Computed values

Crystal & Symmetry & Case & Theory & Remark & Result & measured \\
\hline
MgGeTi2O6 & R3 & - & PBE & without LO-TO splitting & highest phonon wavenumber at q = 0 (without LO–TO splitting) 675 cm⁻¹ & - \\
Ta2O5 & Cmmm & (001) in-plane biaxial strain of -1.2% & PBEsol & - & cell parameter a 3.799 Å; cell parameter along the b axis 12.86 Å; lattice parameter c 3.870 Å; crystal density 7.760 g/cc; average nearest-neighbor distance 1.921 Å; shortest center-to-vertex distance in the Ta coordination polyhedron 1.882 Å & unstrained Ta2O5 (phase not stated): density = 8.02 g/cm³ \\
Heusler SnCo2Ti & Fm-3m & - & PBEsol & - & cell volume per atom 13.5 Å^3/atom & volume = 13.91 Å³/atom (diffraction) \\
Cd2HgS3 & Imm2 & - & PBEsol & without LO-TO splitting & highest phonon wavenumber at q = 0 (without LO–TO splitting) 290 cm⁻¹ & - \\
InB3N4 & P-43m & - & PET-MAD-S 1.6 (machine-learned potential) & - & cell volume per atom 8.0 Å^3/atom & - \\
Co2CeKO6 & P4/mmm & - & MACE-MPA-0 (machine-learned potential) & without LO-TO splitting & highest phonon wavenumber at q = 0 (without LO–TO splitting) 544 cm⁻¹ & - \\
CuSn4 & Ccce & +1% biaxial strain in the (001) plane & PBE & - & cell volume per atom 24.8 Å^3/atom & - \\
Sn2MgO3 & - & free-standing 2D crystal, uniaxial ε = +2% along the shortest lattice translation & LDA & - & CBM effective mass 0.86 mₑ & - \\